Computed values

With PET-MAD-S 1.6 (machine-learned potential), we obtain for WVN$_{2}$ (P$\bar{3}$m1) a V/N of 9.4 Å³/atom. Calculations on BaPbTi$_{2}$O$_{6}$ (I4mm) with PBEsol yield a V/N of 12.7 Å³/atom. With rev-vdW-DF2, we obtain for SnSTe (P3m1) a V/N of 27.0 Å³/atom. With PBE, we obtain for PdNi$_{2}$ (P$\bar{3}$m1) a V/N of 12.6 Å³/atom. Calculations on HfSiO4 (I41/amd) with LDA yield a V/N of 10.5 Å³/atom. In the lab, it shows a volume of 10.73 Å³/atom (diffraction). Calculations on beta-Sn$_{3}$N$_{4}$ (P6$_{3}$/m) with PBE+D3 yield a V/N of 17.4 Å³/atom. Calculations on Mo$_{2}$SSe$_{3}$ (Pmn2$_{1}$) with PBE+D3(BJ) yield a V/N of 19.1 Å³/atom. With r2SCAN, we obtain for Ga$_{5}$NP$_{3}$As (Imm2) a V/N of 18.6 Å³/atom. Calculations on wulfenite (PbMoO4) (I41/a) with PBEsol yield a V/N of 14.7 Å³/atom. As measured, it has a volume of 14.90 Å³/atom (diffraction). With SevenNet-0 (machine-learned potential), we obtain for AuZnGa (P$\bar{6}$2m) a V/N of 17.6 Å³/atom. Calculations on ReCrO$_{6}$ (P4/mmm) with PBE (remark: doubtful) yield a V/N of 12.8 Å³/atom. Calculations on MgZnSn$_{2}$O$_{6}$ (R3) with rigid-ion Morse (force field) yield a V/N of 11.3 Å³/atom. Calculations on MoTe$_{4}$Br (P$\bar{1}$) with r2SCAN+rVV10 yield a V/N of 30.5 Å³/atom. Calculations on Cu$_{3}$TaSe$_{3}$S (R3m) with PET-OMat-S (machine-learned potential) yield a V/N of 22.7 Å³/atom. With SevenNet-0 (machine-learned potential), we obtain for Co$_{3}$PtSi$_{4}$ (R3) a V/N of 11.9 Å³/atom. Calculations on Al with PBE yield a V/N of 16.4 Å³/atom. When Al (Fm-3m) is measured, the volume is 16.60 Å³/atom (diffraction).